With PET-MAD-S 1.6 (machine-learned potential), we obtain for SnAuCo (I4/mmm, #139) (under 3 GPa) an average volume per atom of 16.7 Å3/atom.
With PET-OMat-S (machine-learned potential), we obtain for Nb2Ta (Fd-3m, #227) a formation energy from the elements of 0.15 eV atom⁻¹.
With r2SCAN, we obtain for BeCa3Ge6 (Pm, #6) a density of 4.160 g/cm3, a mean NN distance of 2.594 Å, a lattice constant a of 6.884 Å, a lattice parameter b of 3.941 Å, a c of 8.446 Å and a conventional-cell β of 100.2 °.
With r2SCAN+D3(BJ), we obtain for C5H3BrN2O2 (P1, #1) (under 4 GPa) an electron effective mass of 1.71 m0.
Calculations on CoMnYGe2 (I-4m2, #119) with LDA yield a N(E) within ~0.2 eV of EF of 1.012 states/eV per atom, a spin polarisation of the electronic states near the Fermi level of -51.20 %, a largest atomic spin magnetic moment of 1.925 μ_B, a MAE (positive for easy axis) of -0.002 meV atom⁻¹, a magnetocrystalline anisotropy energy density (positive for an easy axis) of -0.022 MJ/m³ and a μ_orb of the most magnetic element of 0.022 μ_B.
Calculations on HgSn4PbSe6 (P2/m, #10) with r2SCAN yield a formation energy from the elements of -0.40 eV atom⁻¹.
With HSE06, we obtain for GaZnPd2Y4 (R-3m, #166) (using the Y4Cu2ZnGa cell parameters) a N(E) within ~0.2 eV of EF of 0.545 states/eV per atom.
With B3PW91, we obtain for NaAlCr2O8 (C2/m) a calculated smallest valence-to-conduction band gap at the same k-point of 4.005 eV.
Calculations on Ag6Ti2HfMg3 (Cmmm, #65) (uniaxial strain ε = -1% along [100]) with HISS yield a calculated band gap of 0.00 eV.
With HSE12s, we obtain for TlIn2RbSe4 (P-6m2, #187) a calculated band gap of 1.41 eV.
Calculations on ZnWO4 (P2/c) (+2% biaxial strain in the (010) plane) with HSE06 yield a largest O–ligand distance in the first coordination shell of 2.127 Å and an out-of-plane strain normal to (010) of -1.999 %.
Calculations on Cs2SnF6 (Fm-3m) with HSE06 yield a calculated band gap of 8.16 eV.
With HSE06, we obtain for ZrTiO4 (C2/m, #12) a calculated band gap of 4.71 eV. Experiment gives ZrTiO4 (alloy, Pbcn) a band gap of 3.65 eV (diffuse reflectance at room temperature).
Calculations on LaCoRhPt3 (Imma) with HSE06 (remark: not the ground state) yield a total magnetic moment per atom of 0.47 μ_B/atom.
Calculations on Ge3Sn3Si2 (Cm, #8) with GLLB-SC yield a calculated band gap of 0.31 eV.
Calculations on C44H34N2S6 (P-1, #2) with HSE06+D3(BJ) yield a calculated smallest valence-to-conduction band gap at the same k-point of 0.360 eV.
With PBEsol, we obtain for Cu5Fe (Cmmm) a Debye temperature ΘD from the average sound velocity of 377.5 K.
Calculations on Ti6TeS (Amm2) (Amm2 order with 0% unlike pairs) with r2SCAN+rVV10 yield an average volume per atom of 16.6 Å3/atom.
With HSE06+BSE, we obtain for SbNO (I212121, #24) (uniaxial strain ε = -4.5% along [001]) (remark: doubtful: the reference from which the result counts may be unsound) a binding energy E_bind of the lowest momentum-direct exciton of 0.585 eV.
With mBEEF, we obtain for 3R-Nb2CS2 (uniaxial strain ∥ [11-20]: +1.6%, transverse dimensions constant) a N(E) within ~0.2 eV of EF of 0.316 states/eV per atom.
Calculations on ZnCoTi6 (I4/mmm, #139) with PBEsol yield an average volume per atom of 15.2 Å3/atom.
Calculations on TiZnCdSe4 (I-4, #82) with MACE-MPA-0 (machine-learned potential) yield a formation energy from the elements of -0.74 eV atom⁻¹.
With MS-PBEl, we obtain for ScCa2SbO6 (Fm-3m, #225) an average volume per atom of 13.1 Å3/atom.
With r2SCAN-L, we obtain for D019 Fe3Ge (P63/mmc) (-1.2% uniaxial strain along [0001]) a N(E) within ~0.2 eV of EF of 0.562 states/eV per atom, a spin polarisation of the electronic states near the Fermi level of -19.27 % and a largest atomic spin magnetic moment of 2.230 μ_B. As measured, unstrained Fe3Ge (hexagonal kagome, Mn3Sn type, P63/mmc) has an ordered moment of 2 μB (for Fe).